First-principles data

Within rev-vdW-DF2, Hf2SSe3 (space group P3m1) (-2% biaxial strain in the (0001) plane) (remark: doubtful: so small a gap may close between the k-points) is found to have a theoretical E_g of 0.10 eV. When unstrained Hf2SSe3 (alloy, P-3m1) is measured, the band gap is 1.35 eV (300 K, optical absorption edge). Within PBE, Cs2AuAsCl6 (space group Fm-3m) is found to have a V/N of 29.3 A^3/atom. Hg4SSeTe2 (space group P3m1) was studied in MACE-MPA-0 (machine-learned potential), where its bulk modulus K equals 38 GPa. Within PBE+D3(BJ), trigonal Al4SeS3 (space group P3m1) (remark: without LO-TO splitting) is found to have a highest optical phonon frequency at Γ of 492 cm⁻¹. Within PBEsol, tetragonal ZrNbCN (space group P4/mmm) (+2.4% equibiaxial strain in (001)) is found to have a lowest optical phonon frequency at Γ (imaginary shown as negative) of 190.5 cm⁻¹. monoclinic HfNb3N4 (space group C2/m) was studied in r2SCAN+rVV10, where its electronic density of states near the Fermi level (within about 0.4 eV) equals 0.293 states/eV per atom. monoclinic Ge2Sb2Te5 (space group Cm) (+2% equibiaxial strain in (001)) was studied in PBEsol (remark: doubtful), where its E_strained − E_unstrained equals 7.037 meV atom⁻¹. hexagonal MnSe (space group P63/mmc) (under biaxial strain of +1.5% in the (10-10) plane, other dimensions fixed) was studied in PBEsol, where its lowest optical phonon frequency at Γ (imaginary shown as negative) equals 85.25 cm⁻¹. Within PBE, trigonal LiBaGaF6 (space group P-31c) (+0.5% strain applied along the [0001] axis) is found to have a V/N of 15.3 A^3/atom. Within PBE, monoclinic Mo6C5 (space group C2/m) (+1.6% equibiaxial strain in (001)) is found to have an a of 5.450 angstrom, a lattice parameter b of 9.498 angstrom, a c of 5.279 angstrom, a ρ of 8.239 g cm⁻³, a mean nearest-neighbour (NN) spacing of 2.069 angstrom and a minimum first-shell distance around C of 1.976 angstrom. rhombohedral ZnGeN2 (space group R3m) (-2% strain applied along the [0001] axis) was studied in PBEsol (remark: doubtful), where its minimum first-shell distance around N equals 1.774 angstrom. Ga2AlBAs4 (space group P3m1) (-4.5% uniaxial strain along [1-100], other dimensions held) was studied in HSE06 (remark: doubtful: the step to a band edge, which was taken from another method's bands, may not hold here), where its theoretical minimum vertical band gap equals 0.529 eV. Within r2SCAN, Au4SnIn (space group R3) (at 8 GPa) is found to have an a of 5.464 angstrom, a c of 13.05 angstrom, a ρ of 15.08 g cm⁻³ and a mean nearest-neighbour (NN) spacing of 2.777 angstrom. Within MACE-MPA-0 (machine-learned potential), Nb2Mo3 (space group C2/m) (+2% uniaxial strain along [100]) is found to have an E_strained − E_unstrained of 2.957 meV atom⁻¹ and a σ (uniaxial, tension positive) of 2.773 GPa. Within HSEsol, monoclinic SiGe (space group P21) is found to have a theoretical minimum vertical band gap of 1.356 eV. trigonal S (space group P3221) (-3% strain applied along the [1-100] axis) was studied in PBE+D3(BJ) (remark: without LO-TO splitting), where its highest optical phonon frequency at Γ equals 458 cm⁻¹. In experiments on unstrained S (orthorhombic S8, Fddd), the highest zone-centre phonon is 470 cm⁻¹ (powder, Raman).